Computed values

With DFT (r2SCAN), we obtain for Ge2STe (space group Cm) (-0.5% biaxial strain in the (001) plane) (remark: doubtful: it relaxed to a cell whose proportions differ from the given one's by over 8%) a mean atomic volume of 24.9 Å³/atom.
With DFT-PBEsol, we obtain for θ-aluminum(III) oxide (space group C2/m, no. 12) a mean atomic volume of 9.4 Å³/atom. In the lab, it shows a volume of 9.37 Å³/atom (diffraction).
With SCAN, we obtain for L21 HfPd2Sn a calculated energy gap of 0.00 eV.
Calculations on AgRhTe2 (space group R-3m, no. 166) with DFT (r2SCAN) yield an E_form of -0.24 eV per atom.
With DFT (LDA), we obtain for CsLiSe (space group P4/nmm, no. 129) an elastic Debye temperature θD of 199.4 K.
With hybrid DFT (HSE06), we obtain for In2Ga2P3As (space group R3m) a calculated energy gap of 1.32 eV.
Calculations on FeLa2O6Zn (space group R-3, no. 148) with hybrid DFT (HSE06) yield a mean atomic volume of 11.6 Å³/atom.
With LDA (VWN), we obtain for YCuOTe (space group P4/nmm) an effective mass of electrons of 1.35 mₑ.
Calculations on In2LuSc (space group P4/mmm, no. 123) with GAM yield a DOS within ~0.4 eV of EF of 0.853 states/eV per atom.
Calculations on Ga2PbTe4 (space group C2/m) with DFT-PBEsol (remark: without LO-TO splitting) yield a highest Γ-point phonon frequency of 234 cm-1.
With DFT-PBEsol, we obtain for scheelite-type ScVO4 (space group I41/a) (-1% biaxial strain in the (110) plane) a ΔE vs. the undeformed cell of 0.792 meV/atom and a ⟨σ∥⟩ (tension positive) of -1.211 GPa.
Calculations on AuRh3 (space group P-6m2) (on the lattice of IrRh3) with AM05 yield a DOS within ~0.2 eV of EF of 1.533 states/eV per atom and a mean magnitude of the group velocity on the Fermi surface of 3.130 10⁵ m/s.
With DFT (LDA), we obtain for Mg3Zn3SSe2Te3 (space group Pm) a mixing energy relative to Zn6SSe2Te3 and Mg6SSe2Te3 in the Pm structure of 10.54 meV/atom.
With PET-MAD-S 1.6 (machine-learned potential), we obtain for AsCa2ClMg2Se2 (space group Imm2, no. 44) a mean atomic volume of 23.7 Å³/atom.
Calculations on Al3Ga4NSb6 (space group R3m, no. 160) with hybrid DFT (HSE06) yield a DOS within ~0.4 eV of EF of 0.059 states/eV per atom.
Calculations on CuAuO2 (space group R-3m) with hybrid DFT (HSE06) yield a mean atomic volume of 14.1 Å³/atom.
Calculations on InGaAlP3 (space group Cc) with PBE0 yield a calculated direct gap Eg,dir of 3.215 eV.
Calculations on cinnabar-type cadmium(II) telluride with DFT (LDA) yield a mean atomic volume of 29.8 Å³/atom. As measured, CdTe (F-43m) has a volume of 34.01 Å³/atom (diffraction).
Calculations on AgCdY2 (space group P4/mmm, no. 123) with HISS yield a calculated energy gap of 0.00 eV.
With hybrid DFT (HSE06), we obtain for LaRu2Sn2Sr (space group P4mm, no. 99) (remark: doubtful: it includes the strain energy of another functional's geometry) an E_form of -0.54 eV per atom.
With HISS, we obtain for HfZr3Zn2In2 (space group I4mm) a mean atomic volume of 20.0 Å³/atom.
Calculations on Si5C3 (space group R3m) with rev-vdW-DF2 (remark: doubtful: it includes the strain energy of another functional's geometry) yield an E_form of 0.21 eV per atom.
Calculations on Cl6Cs2LuNa double perovskite with RS-DDH yield a calculated energy gap of 8.26 eV.
With DFT-PBEsol, we obtain for vanadium tetraphosphide (space group C2/c, no. 15) ((100) in-plane biaxial strain of -0.8%) a mean atomic volume of 15.1 Å³/atom.